Calculated properties

crystal  space group  system  theory  remark  result  lab value
RbBi2  Fd-3m  on the lattice of KBi2  SCAN  doubtful  density of electronic states g(E) within roughly 0.2 eV on either side of the Fermi level 0.277 states/eV per atom  -
epsilon-zirconium dihydride  I4/mmm  -1.2% uniaxial strain along [100]  DFT (PBEsol)  -  room-temperature resistivity 14.0 micro-ohm cm  -
ordered Sc₀.₅Al₀.₅N  P4/nmm  -  HSE03  -  calculated electronic band gap 1.07 eV  -
In2GaN3  P-3m1  -  DFT (PBEsol)  -  elastic constant C33 390.0 GPa; elastic constant C44 102.9 GPa; Voigt-Reuss-Hill Poisson ratio ν_VRH 0.284; aggregate compressional wave velocity VP 6.249 km s⁻¹; transverse elastic wave velocity in the polycrystal 3.431 km s⁻¹; θD^el 505.1 K  -
cristobalite-like GeSe2  I-42d  -  DFT (PBEsol)  -  hole effective mass (harmonic mean over directions) 0.382 m₀  -
ordered Ga₀.₅Al₀.₅N  R3m  -  DFT (r2SCAN)  -  electron effective mass 0.24 m₀  -
L12 Cu₃Pt  -  -  DFT (PBEsol)  -  density of electronic states g(E) within roughly 0.4 eV on either side of the Fermi level 0.415 states/eV per atom; Voigt–Reuss–Hill shear modulus 64.68 GPa; Young's modulus (Voigt–Reuss–Hill average) 175.0 GPa; highest zone-center phonon frequency of the computed cell 240.5 cm-1; ΔH_mix from the Fm3̄m end members Pt and Cu -134.0 meV per atom; Voigt-Reuss-Hill Poisson ratio ν_VRH 0.353  -
Be₃HgTe₄  P4̄3m  -  DFT (PBEsol)  -  transverse elastic wave velocity in the polycrystal 2.148 km s⁻¹; θD^el 243.8 K  -
mercury telluride  F4̄3m  -  DFT (PBEsol)  without LO-TO splitting  ω_max(Γ) 110 cm-1  HgTe (zinc blende, F-43m): highest zone-centre phonon = 116 cm⁻¹ (film, 1.5 K, resonant Raman scattering)
W2CSi  Pmm2  -  MACE-MPA-0 (machine-learned potential)  -  minimum optical phonon frequency ω_min at the Γ point (imaginary modes negative) 70.65 cm-1  -
PbAl2C2  P-3m1  -  DFT (PBE)  doubtful: it includes the strain energy of another functional's geometry  enthalpy of formation 0.36 eV/atom  -
HfZrCN  P4/mmm  -  DFT (PBEsol)  -  enthalpy of formation -1.48 eV/atom  -